Calculated properties

With r2SCAN+D3(BJ), we obtain for TaTiV2O8 (#8) (-2% biaxial strain in the (001) plane) a maximum local spin moment of 1.129 μ_B.

Calculations on ordered SnS0.75Se1.25 (#8) (Cm order with 46% unlike pairs) with r2SCAN+D3(BJ) yield a theoretical Eg^dir of 1.039 eV.

With r2SCAN+D3(BJ), we obtain for NbW2MoS8 (#156) (-1.5% biaxial strain in the (0001) plane, other dimensions held) a DOS within ~0.4 eV of EF of 0.194 states/eV per atom, a strain-induced change in total energy of 7.966 meV per atom and an average in-plane stress (tensile positive) of -4.621 GPa.

With DFT-PBEsol, we obtain for InAsAlN3 (#4) a lowest Γ-point phonon frequency excluding acoustic modes (imaginary reported as negative) of 59.71 cm^-1.

Calculations on a sheet of FeNiO4 with DFT-PBE yield a theoretical E_gap of 0.0 eV.

Calculations on Cr2PI (Pmn21) (+2% uniaxial strain along [001]) with DFT-PBE yield a theoretical E_gap of 0.0 eV.

With DFT-PBE, we obtain for LuGa3 (Pm-3m) (+1.5% uniaxial strain along [111]) a volume per atom of 19 A^3/atom. Measurements on unstrained LuGa3 (Pm-3m) find a volume of 18.11 Å³/atom (diffraction).

With DFT-PBE, we obtain for SnRuSe4 (#65) (on the lattice of PbRuSe4) a theoretical E_gap of 0.0 eV.

With HSE06@PBE, we obtain for Li4PCl (#166) (-3% biaxial strain in the (0001) plane) a theoretical E_gap of 1.4 eV.

Calculations on thallium arsenic selenide (#160) with WC (remark: doubtful: it includes the strain energy of another functional's geometry) yield a formation energy from the elements of -0.3 eV atom⁻¹.

Calculations on Sr2BiTaO6 (#25) with DFT-HSE06 yield a theoretical Eg^dir of 3.076 eV.

With PBE+D3(BJ), we obtain for GaAl2B3N6 (#38) (at 2 GPa) a unit-cell parameter a of 5.963 Å, a b-axis lattice constant of 2.890 Å, a c-axis lattice parameter of 15.00 Å, a crystallographic density Dx of 3.085 g cm⁻³, a mean NN distance of 1.663 Å and a distance from boron to the closest atom in its first coordination shell of 1.664 Å.